Computed values

tetragonal CaBaCsH3S in P4/nmm, tetragonal; HSE06 hybrid DFT; calculated least direct gap: 1.91 eV; calculated band gap with spin-orbit coupling: 1.91 eV
trigonal Al7KSi2F30 in P-3, trigonal; r2SCAN meta-GGA; bulk modulus: 46 GPa
kesterite ZnAg2SiS4; r2SCAN+rVV10; bulk modulus: 71 GPa
tetragonal MgCsAs in P4/nmm, tetragonal; r2SCAN meta-GGA; calculated band gap: 1.58 eV
(011)-oriented orthorhombic Mn2Ta2SiP surface in Pmc21, orthorhombic; r2SCAN+rVV10; surface energy: 3.04 J/m²
orthorhombic Nd2Li2Ge3 in Cmcm, orthorhombic; r2SCAN meta-GGA; shear modulus: 51 GPa; Young's modulus: 122 GPa
BeHf4Zr2Cl12 in P1; r2SCAN+rVV10; net moment: 0.00 μB per atom
HfCd in Cmcm; DFT (PBEsol); density: 11.58 g/cm³; energy above competing phases: 108 meV/atom; states at Fermi level: 1.12 per eV per atom
Sr6SnO8 in Fm-3m; HSE06 hybrid DFT; calculated band gap: 3.98 eV
monoclinic Hf5In12Sc13CsSe36 in P2/m, monoclinic; r2SCAN+rVV10; energy of formation: -1.42 eV per atom
tetragonal Ga3Ni8Fe in P4/mmm, tetragonal; r2SCAN meta-GGA; volume: 11.2 Å³ per atom
monoclinic Al11Rb3O18 in P21/m, monoclinic; r2SCAN+rVV10; density: 3.68 g/cm³; energy above competing phases: 48 meV/atom; cohesive energy: 6.09 eV/atom
orthorhombic RuSn2SrBa3O10 in Cmmm, orthorhombic; r2SCAN meta-GGA; shear modulus: 78 GPa; Young's modulus: 197 GPa
monoclinic In2Ag2Te3S in C2, monoclinic; DD-r2SCANH with spin-orbit coupling; calculated band gap: 1.05 eV
Ba2ZnAuScO3 in P4/nmm; r2SCAN meta-GGA; surface energy of the lowest termination of the easiest face: 0.40 J/m²
InGaN2 in I-42d, neutral Ga vacancy; r2SCAN meta-GGA (remark: unsure); change of the net moment by a vacancy: 0.00 μB
monoclinic AlZn2CuS4 in Pc, monoclinic; HSE06 hybrid DFT; energy of formation: -0.97 eV per atom
CuTi3C2 MAX phase; DFT (PBEsol); energy of formation: -0.62 eV per atom
triclinic SnPa2O6 in P-1, triclinic; r2SCAN+rVV10; density: 8.71 g/cm³; energy above competing phases: 51 meV/atom; cohesive energy: 7.11 eV/atom
orthorhombic In2Cs2SiP4 in Ibam, orthorhombic; r2SCAN+rVV10; density: 4.21 g/cm³; energy above competing phases: -1 meV/atom; cohesive energy: 3.39 eV/atom
orthorhombic VGaI3 in Cmcm, orthorhombic; HSE06 hybrid DFT; calculated least direct gap: 3.05 eV
orthorhombic nickel monoboride (NiB) in Cmcm, orthorhombic; r2SCAN meta-GGA; density: 7.30 g/cm³; energy above competing phases: 2 meV/atom; cohesive energy: 5.64 eV/atom; states at Fermi level: 0.26 per eV per atom [experiment: density = 7.195 g/cm³ (X-ray)]
hexagonal Hf2LiN3 in P63/mmc, hexagonal; r2SCAN meta-GGA; calculated least direct gap: 1.50 eV
LaPd2Pb in Fm-3m, (110) surface; r2SCAN meta-GGA; work function: 2.87 eV
tetragonal Zn8Ge3SiO16 in P-4m2, tetragonal; r2SCAN meta-GGA; shear modulus: 76 GPa; Young's modulus: 203 GPa
Ba5Au6 in Cmmm, (111) surface; r2SCAN meta-GGA; surface energy: 0.48 J/m²
hexagonal Ti14Ge3N12 in P-6m2, hexagonal; r2SCAN meta-GGA; volume: 10.7 Å³ per atom
monoclinic YGdSiO5 in P21/c, monoclinic; a calculation of Ce³⁺'s light (r2SCAN+U ΔSCF and a learned potential's force constants); width of each of Ce³⁺'s two emission bands at 300 K: 370 meV
Zn2Ti3O8 in R-3m; HSE06 hybrid DFT; energy of formation: -2.64 eV per atom
CdS in C2/m; r2SCAN+rVV10; shear modulus: 12 GPa; Young's modulus: 34 GPa [experiment: CdS (P63mc): shear modulus = 15 GPa, Young's modulus = 41 GPa (polycrystal, 298 K)]
SnO in Pca21; r2SCAN+rVV10; volume: 19.0 Å³ per atom [experiment: SnO (P4/nmm): volume = 17.48 Å³/atom (diffraction)]
tetragonal RhMg2Cs2Sb3O12 in P-4, tetragonal; HSE06 hybrid DFT; calculated band gap: 3.12 eV